| crystal | space group | case | functional | remark | result | expt. |
|---|---|---|---|---|---|---|
| CdLaY | Cmcm | - | DFT-PBEsol | - | Debye temperature ΘD from the average sound velocity 205.9 K | - |
| WC-type ruthenium monoboride | - | (10-10)-plane biaxial strain: -2% | PET-OMAD-S (machine-learned potential) | - | mean atomic volume 9.7 Å³ per atom | - |
| CsMg3ZnPAs2 | Pmm2 | - | DFT-r2SCAN | - | formation energy per atom -0.73 eV atom⁻¹ | - |
| AuCOBr | Pmn2_1 | at the lattice parameters of CuCOBr | PET-OMAD-S+D3(BJ) (machine-learned potential) | - | lowest q = 0 optical phonon frequency ν_opt (minus sign if imaginary) 25.84 1/cm | - |
| MgCd2ZnS2O2 | Pm | - | DFT-HSE06 | - | volumetric mass density 4.718 g/cm^3; mean nearest-neighbor separation 2.136 Å; a 5.811 Å; b 3.837 Å; c-axis lattice parameter 6.482 Å; conventional unit cell angle β 90.32 degrees | - |
| K2HgCl4 | C2/m | - | DFT-r2SCAN | - | direction-averaged optical dielectric constant 2.874; directionally averaged long-wavelength refractive index 1.695 | - |
| Au6Sb3Te2Se | Cm | - | DFT (LDA) | doubtful: it includes the strain energy of another functional's geometry | formation energy per atom -0.06 eV atom⁻¹ | - |
| CdScAlSe3Te | P1 | - | DFT-r2SCAN | - | conduction-band effective mass 0.57 mₑ | - |
| CdZnSi2SbP3 | P1 | under 2 GPa | DFT-PBEsol | without LO-TO splitting | highest optical phonon frequency at Γ 484 1/cm | - |
| half-Heusler TiPtGe | - | under 5 GPa | OFR2 | - | mean atomic volume 16.9 Å³ per atom | - |
| 2H graphite (carbon) | - | applied [11-20]–[0001] shear of +2.4% | r2SCAN+rVV10 | - | calculated E_gap 0.00 eV | unstrained C (graphite, P63/mmc): band gap 0.0 eV (0 K) |
| BaSr2CaSe4 | P2/m | - | PET-OMAD-S+D3(BJ) (machine-learned potential) | - | lowest q = 0 optical phonon frequency ν_opt (minus sign if imaginary) 60.76 1/cm | - |
| Ge4I3Br5 | Cm | - | r2SCAN+rVV10 | - | highest phonon frequency at q = 0 for the cell used in the calculation 198.0 1/cm; formation energy referenced to the P-3m1 phases of GeI2 and GeBr2 3.874 meV/atom | - |
| TiCu2Ni2 | I4/mmm | - | r2SCAN+rVV10 | - | density of states within about 0.2 eV of the Fermi energy 0.784 states/eV per atom; degree of spin polarisation around EF 24.30 %; highest spin magnetic moment among all atomic sites 0.251 μB | - |
| IrCu2Al | F-43m | - | vdW-DF3-opt1 | without LO-TO splitting | highest optical phonon frequency at Γ 307 1/cm | - |
| Sc2IrAg | P4/mmm | - | MACE-MPA-0 (machine-learned potential) | - | lowest q = 0 optical phonon frequency ν_opt (minus sign if imaginary) 82.33 1/cm | - |
| Rb2AcBiS4 | P2/m | at 6 GPa | mTASK | - | calculated minimum direct band gap 3.446 eV | - |
| V2Mn3Al | Cmmm | +1.6% axial strain along [100] at fixed cross-section | DFT-r2SCAN | doubtful | mean nearest-neighbor separation 2.595 Å; shortest Mn–neighbor distance in the first coordination shell 2.568 Å; longest center-to-vertex distance in the Mn coordination polyhedron 3.055 Å | - |
| W2Mo2S7Se | P3m1 | (0001)-plane biaxial strain: -0.75% | r2SCAN+D3(BJ) | - | lowest q = 0 optical phonon frequency ν_opt (minus sign if imaginary) 18.27 1/cm | - |
| Na2AgAuF8 | Fmmm | - | PET-MAD-S 1.6 (machine-learned potential) | - | formation energy per atom -1.91 eV atom⁻¹ | - |
| Cu2GeTe3 (copper germanium telluride) | P31m | - | DFT-r2SCAN | - | mean atomic volume 27.0 Å³ per atom | - |
| Ba3Lu4O9 | R3 | (10-10)-plane biaxial strain: -1.2% | DFT-r2SCAN | - | lowest q = 0 optical phonon frequency ν_opt (minus sign if imaginary) 40.64 1/cm; direction-averaged optical dielectric constant 4.035; directionally averaged long-wavelength refractive index 2.009 | - |
| Be2PN3 | Cmc2_1 | uniaxial [001] strain of -0.75% | DFT-HSE06 | - | calculated E_gap 6.36 eV | - |
| Na3LiSr2O4 | Cm | - | DFT-r2SCAN | doubtful | hole conductivity effective mass (directional harmonic mean) 1.779 mₑ | - |
| Cu3Au-type TiPt3 | - | +2% axial strain along [111] at fixed cross-section | PET-OMat-S (machine-learned potential) | without LO-TO splitting | highest optical phonon frequency at Γ 167 1/cm | - |
| CaPd3Ge | P4mm | - | DFT-PBEsol | - | ρ(300 K) 9.0 uOhm cm | - |
| NiLiZn5 | P4/mmm | - | DFT-PBEsol | - | lowest q = 0 optical phonon frequency ν_opt (minus sign if imaginary) 65.57 1/cm | - |
| chalcopyrite CuGaSe2 | I-42d | - | DD-RSH-CAM | - | calculated minimum direct band gap 1.777 eV | band gap 1.67 eV (chalcopyrite) |
| Ac2NOCl | I-4m2 | - | DFT-PBEsol | - | highest phonon frequency at q = 0 for the cell used in the calculation 575.3 1/cm | - |
| rock-salt indium(III) nitride | Fm-3m | - | optB88-vdW | - | mean atomic volume 13.3 Å³ per atom | InN (P63mc): volume 15.39 Å³/atom (diffraction) |
| PdCu4Sb | F-43m | applied [001]–[110] shear of +3.38% | BEEF-vdW | - | density of states within about 0.2 eV of the Fermi energy 0.421 states/eV per atom; energy relative to the unstrained structure 1.711 meV/atom; shear component of the stress tensor 1.143 GPa | - |
| L12 MnNi3 | - | (001)-plane biaxial strain: +1.6% | optB88-vdW | - | mean atomic volume 11.4 Å³ per atom | unstrained MnNi3 (Pm-3m): volume 11.60 Å³/atom (diffraction) |